Calculated properties

CaCrO4 (space group I41/amd)
functional: PBEsol
lattice parameter a: 7.223 Å
c: 6.214 Å
mass density: 3.198 g/cm³
mean nearest-neighbor separation: 1.766 Å
observed: a = 7.265 Å (tetragonal), density = 3.22 g/cm³ (293 K)

InI (space group Cmcm)
functional: PBEsol
lattice parameter a: 4.743 Å
b lattice parameter: 12.46 Å
c: 4.690 Å
mass density: 5.791 g/cm³
mean nearest-neighbor separation: 3.206 Å
observed: a = 4.763, b = 12.781, c = 4.909 Å (diffraction, on the paper's own axes), density = 5.31 g/cm³ (orthorhombic, 298 K)

tetragonal CaCuO2 (space group P4/mmm)
functional: PBEsol
lattice parameter a: 3.817 Å
c: 3.150 Å
mass density: 4.908 g/cm³
mean nearest-neighbor separation: 2.050 Å
d_min(Ca–first shell): 2.474 Å
longest Ca–neighbour distance in the first coordination sphere: 2.474 Å
observed: a = 3.853, c = 3.177 Å (powder)

BaAlGeH (space group P3m1)
functional: PBEsol
lattice parameter a: 4.328 Å
c: 5.092 Å
mass density: 4.785 g/cm³
mean nearest-neighbor separation: 2.148 Å
mean Ba–neighbor distance (3 nearest neighbors): 2.571 Å
observed: a = 4.345, c = 5.216 Å (300 K, diffraction)

tetragonal Cd2ZnTe3 (space group I-4m2)
functional: PBEsol
lattice parameter a: 4.481 Å
c: 19.15 Å
mass density: 5.814 g/cm³
mean nearest-neighbor separation: 2.727 Å

tetragonal B2AsSb (space group P-4m2), under biaxial strain of -2.25% in the (001) plane
functional: PBEsol
lattice parameter a: 3.455 Å
c: 5.086 Å
mass density: 5.969 g/cm³
mean nearest-neighbor separation: 2.116 Å
d_min(Sb–first shell): 2.210 Å
longest Sb–neighbour distance in the first coordination sphere: 2.210 Å

Ga3AlAs4 (space group I-42m)
functional: PBEsol
lattice parameter a: 5.669 Å
c: 11.34 Å
mass density: 4.884 g/cm³
mean nearest-neighbor separation: 2.454 Å

trigonal RuIrAgCu (space group P3m1)
functional: PBEsol
lattice parameter a: 2.702 Å
c: 8.842 Å
mass density: 13.81 g/cm³
mean nearest-neighbor separation: 2.628 Å

hexagonal YGa2 (space group P6/mmm)
functional: r2SCAN
lattice parameter a: 4.173 Å
c: 4.144 Å
mass density: 6.069 g/cm³
mean nearest-neighbor separation: 2.665 Å
observed: a = 4.211, c = 4.112 Å (diffraction)

bcc barium, at 6 GPa
functional: PBEsol
lattice parameter a: 4.274 Å
mass density: 5.843 g/cm³
mean nearest-neighbor separation: 3.701 Å
d_min(Ba–first shell): 3.701 Å
longest Ba–neighbour distance in the first coordination sphere: 3.701 Å
volume strain ε_V: -32.77 %
observed: Ba (Im-3m) at ambient pressure: density = 3.62 g/cm³ (298 K); Ba (cI2, Im-3m) at ambient pressure: a = 5.025 Å

Mg2Si (space group Fm-3m)
functional: PBEsol
lattice parameter a: 6.324 Å
mass density: 2.014 g/cm³
mean nearest-neighbor separation: 2.738 Å
mean Si–neighbor distance (8 nearest neighbors): 2.738 Å
observed: a = 6.37 Å (fluorite), density = 1.94 g/cm³ (cubic, 298 K)

CsCl-type IrAl
functional: PBEsol
lattice parameter a: 2.989 Å
mass density: 13.63 g/cm³
mean nearest-neighbor separation: 2.589 Å
observed: a = 2.983 Å (CsCl type), density = 13.709 g/cm³ (X-ray)

NbRu2Ir (space group P4/mmm)
functional: PBEsol
lattice parameter a: 3.864 Å
c: 3.852 Å
mass density: 14.07 g/cm³
mean nearest-neighbor separation: 2.728 Å

Zr2Ni (space group I4/mcm), at 3 GPa
functional: PBEsol
lattice parameter a: 6.382 Å
c: 5.097 Å
mass density: 7.716 g/cm³
mean nearest-neighbor separation: 2.655 Å
d_min(Ni–first shell): 2.548 Å
longest Ni–neighbour distance in the first coordination sphere: 2.708 Å
observed: Zr2Ni (I4/mcm) at ambient pressure: density = 7.234 g/cm³ (single crystal, 293 K); Zr2Ni (CuAl2 type, I4/mcm) at ambient pressure: a = 6.49, c = 5.27 Å

monoclinic B2NP (space group Cm), uniaxial [010] strain of -1.5%
functional: r2SCAN+D3(BJ)
lattice parameter a: 5.755 Å
b lattice parameter: 2.717 Å
c: 4.958 Å
mass density: 2.912 g/cm³
mean nearest-neighbor separation: 1.602 Å
d_min(N–first shell): 1.498 Å

tetragonal Ti2Mo2CN (space group I-4m2)
functional: PBEsol
lattice parameter a: 4.198 Å
c: 8.425 Å
mass density: 7.017 g/cm³
mean nearest-neighbor separation: 2.014 Å

rhombohedral aluminum carbide, uniaxial [0001] strain of +2.25%
functional: PBEsol
lattice parameter a: 3.330 Å
c: 25.55 Å
mass density: 2.923 g/cm³
mean nearest-neighbor separation: 1.984 Å
d_min(Al–first shell): 1.951 Å
longest Al–neighbour distance in the first coordination sphere: 2.223 Å
observed: unstrained Al4C3 (R-3m): a = 3.33, c = 24.89 Å (X-ray diffraction); unstrained Al4C3 (hexagonal, R-3m): density = 2.95 g/cm³ (298 K)

rhombohedral Ni3S2 (nickel subsulfide) (space group R32)
functional: PBEsol
lattice parameter a: 5.638 Å
c: 7.006 Å
mass density: 6.204 g/cm³
mean nearest-neighbor separation: 2.218 Å
observed: a = 5.747, c = 7.135 Å (diffraction), density = 5.87 g/cm³ (hexagonal, 298 K)

zinc-blende gallium arsenide, under biaxial strain of -3% in the (111) plane
functional: PBEsol
lattice parameter a: 5.607 Å
mass density: 5.457 g/cm³
mean nearest-neighbor separation: 2.419 Å
d_min(Ga–first shell): 2.419 Å
longest Ga–neighbour distance in the first coordination sphere: 2.457 Å
lattice strain perpendicular to the (111) planes: 1.580 %
observed: unstrained GaAs (zincblende, F-43m): a = 5.653 Å (300 K), density = 5.3 g/cm³ (300 K)

low cristobalite (silica)
functional: PBEsol
lattice parameter a: 5.047 Å
c: 7.038 Å
mass density: 2.226 g/cm³
mean nearest-neighbor separation: 1.620 Å
observed: a = 4.97, c = 6.92 Å (α cristobalite), density = 2.26 g/cm³ (cristobalite, X-ray density, phase in fly ash sintered at 1200 C, X-ray diffraction)

tetragonal Ta2Si (ditantalum silicide) (space group I4/mcm), under biaxial strain of +3% in the (110) plane
functional: PBEsol
lattice parameter a: 6.169 Å
c: 5.190 Å
mass density: 13.13 g/cm³
mean nearest-neighbor separation: 2.630 Å
d_min(Ta–first shell): 2.614 Å
longest Ta–neighbour distance in the first coordination sphere: 3.342 Å
observed: unstrained Ta2Si (tetragonal, I4/mcm): a = 6.157 Å, density = 13.54 g/cm³ (X-ray density)

BeSO4 (space group I-4)
functional: PBEsol
lattice parameter a: 4.534 Å
c: 6.923 Å
mass density: 2.452 g/cm³
mean nearest-neighbor separation: 1.501 Å
observed: a = 4.49, c = 6.9 Å (diffraction), density = 2.44 g/cm³ (298 K)

C15 ZrZn2
functional: PBEsol
lattice parameter a: 7.279 Å
mass density: 7.647 g/cm³
mean nearest-neighbor separation: 2.722 Å
observed: a = 7.41 Å (cubic), density = 7.16 g/cm³ (cubic)

cubic AlB3N4 (space group P-43m)
functional: PBEsol
lattice parameter a: 3.819 Å
mass density: 3.442 g/cm³
mean nearest-neighbor separation: 1.637 Å
d_min(B–first shell): 1.617 Å
longest B–neighbour distance in the first coordination sphere: 1.617 Å